Crystal & Space group & Case & Functional & Volume per atom [Å^3/atom] & measured \\
\hline
SiPt & No. 119 & - & PBE & 15.9 & SiPt (Pnma): volume 14.95 Å³/atom (diffraction) \\
NaCl-type CsF & - & (001) plane strained biaxially by +1.5% & PBEsol & 27.0 & unstrained CsF (Fm-3m): volume 27.11 Å³/atom (diffraction) \\
Y₃AlO₆ & No. 8 & - & PBEsol & 14.1 & - \\
Ge₂SbGaTe₅ & No. 156 & (0001) plane strained biaxially by +1.5% & LDA & 27.3 & - \\
HfTi2VO8 & Cm & +3% biaxial strain in the (001) plane & PBE & 13.2 & - \\
PdNiIn₃ & No. 156 & +1.5% [112̄0] uniaxial strain & PBE & 19.8 & - \\
Pt₄Ni₂Ge₂Si & No. 38 & (001) plane strained biaxially by -3% & PBEsol & 13.6 & - \\
alpha-Sn & - & - & SCAN & 34.8 & volume 34.19 Å³/atom (diffraction) \\
GeHfO3 & Amm2 & at 6 GPa & PET-OMAD-S (machine-learned potential) & 13.1 & - \\
hexagonal-diamond Ge & No. 194 & - & PBE & 24.0 & Ge (Fd-3m): volume 22.64 Å³/atom (298 K, diffraction) \\
ScNbO₄ & No. 119 & - & r2SCAN & 13.2 & - \\
Fe & I-43m & - & PET-OMat-S (machine-learned potential) & 10.7 & Fe (Im-3m): volume 11.64 Å³/atom (10 K, diffraction) \\